crystal & space group & system & method & remark & result & expt. \\
\hline
BeAu2 & I4/mmm & - & hybrid DFT (HSE06) & - & E_f -0.13 eV per atom & - \\
Ba2 Na1 Sr1 & Cmmm, No. 65 & with the lattice vectors of Ba₂SrCa & OFR2 & doubtful & average v_F 2.586 10⁵ m/s & - \\
Sr3CaSe4 & Pm-3m & - & DFT (PBEsol) & - & average electron effective mass 0.37 m0 & - \\
AgAlSiS4 & I-4 & - & PBEsol+SOC & - & orientationally averaged effective hole mass (harmonic average) 1.404 m0 & - \\
NO2 & P-1 & at 2 GPa & SevenNet-l3i5+D3(BJ) (machine-learned potential) & - & volume per atom 11.8 Å3/atom & NO2 (P21/c) at ambient pressure: volume = 13.54 Å³/atom (228 K, diffraction) \\
Bi1 Ga4 P3 & P4̄3m, No. 215 & - & DFT (PBEsol) & - & lowest ω_opt(Γ) (< 0 if imaginary) 60.83 cm-1; orientation-averaged phonon thermal conductivity at 300 K 15.29 W m⁻¹ K⁻¹; lattice thermal conductivity (κ_xx + κ_yy + κ_zz)/3 at 300 K with one isotope per element 15.60 W m⁻¹ K⁻¹ & - \\
ordered Mg₀.₅Zn₀.₅O & P4̄m2, No. 115 & - & r2SCAN0 & - & calculated min. direct gap 4.493 eV & Mg0.5Zn0.5O (alloy, P63mc): band gap = 4.5 eV (film) \\
2H-zinc monosulfide & - & under biaxial strain of +2% in the (101̄0) plane & DFT (r2SCAN) & - & volume per atom 20.0 Å3/atom & unstrained ZnS (P63mc): volume = 19.81 Å³/atom (diffraction) \\
Al2 As5 In4 P1 & P3m1, No. 156 & - & DFT-LDA & - & volume per atom 25.3 Å3/atom & - \\
Sb2 Ti1 W5 & P4̄m2, No. 115 & - & r2SCAN+SOC & - & volume per atom 16.6 Å3/atom & - \\
Al2 In1 P3 & P3m1, No. 156 & - & PBEsol on HSE06 bands+SOC & - & orientation-averaged electron mobility at 300 K 325.7 cm2/V·s; basal-plane electron mobility at 300 K 335.1 cm2/V·s; c-axis electron mobility μ_n (300 K) 306.9 cm2/V·s; μ_h (300 K, directional average) 109.2 cm2/V·s; μ_h (⊥ c, 300 K) 154.0 cm2/V·s; μ_h (∥ c, 300 K) 19.72 cm2/V·s & - \\
BaCaZn & P4/mmm & - & DFT-LDA & - & calculated electronic band gap 0.00 eV & - \\
YAgTiS4 & Imma & - & DFT (r2SCAN) & - & calculated min. direct gap 0.184 eV & - \\
Nb1 Ta1 Zr1 & I4mm, No. 107 & - & DFT (r2SCAN) & - & volume per atom 19.7 Å3/atom & - \\
Co1 Si2 V2 & Immm, No. 71 & - & hybrid DFT (HSE06) & - & lowest ω_opt(Γ) (< 0 if imaginary) 22.57 cm-1 & - \\
Ga1 Ti1 Zr4 & P4/mmm, No. 123 & - & DFT (r2SCAN) & - & near-Fermi-level density of states (DOS, window half-width ≈ 0.2 eV) 1.055 states/eV per atom; Drude plasma energy ħω_p averaged over directions 3.922 eV; free-carrier plasma energy in the ab plane 4.353 eV; Drude plasma energy ħω_p along the c axis 2.873 eV; mean ρ_0 × λ over crystal directions 11.85 10⁻¹⁶ Ω m²; bulk resistivity × MFP, basal plane 9.306 10⁻¹⁶ Ω m² & - \\
CdHg3Te4 & Amm2 & - & revPBE0 & - & calculated electronic band gap 0.86 eV & - \\
strontium dihydride & Fm3̄m, No. 225 & - & DFT (r2SCAN) & - & Voigt–Reuss–Hill shear modulus 26.62 GPa; aggregate Young's modulus Y (VRH) 64.42 GPa; C11 74.14 GPa; C12 18.49 GPa; C44 25.84 GPa; frequency of the highest optical mode at Γ in the computed cell 1036 cm-1 & - \\
Cl4 Cs1 K2 Tl1 & P2/m, No. 10 & - & OFR2 & - & calculated min. direct gap 4.174 eV & - \\
Au1 Cu1 Sc1 & P4/mmm, No. 123 & - & HISS & - & near-Fermi-level density of states (DOS, window half-width ≈ 0.4 eV) 0.261 states/eV per atom & - \\
LaScIn4 & P6/mmm & - & DFT (PBEsol) & - & calculated electronic band gap 0.00 eV & - \\
FrK3Br4 & Cmmm & on the lattice of FrRb3Br4 & DFT (r2SCAN) & - & calculated min. direct gap 4.494 eV & - \\
Be1 Hg2 Te4 Zn1 & Pmm2, No. 25 & - & evGW0@r2SCAN & - & calculated min. direct gap 1.242 eV & - \\
cubic perovskite SrFeO3 & Pm-3m & -1.5% biaxial strain in the (110) plane & DFT (PBEsol) & without LO-TO splitting & highest-frequency Γ mode without LO–TO splitting 586 cm-1 & unstrained SrFeO3 (cubic perovskite, Pm-3m): highest zone-centre phonon = 559 cm⁻¹ (300 K, far-infrared ellipsometry) \\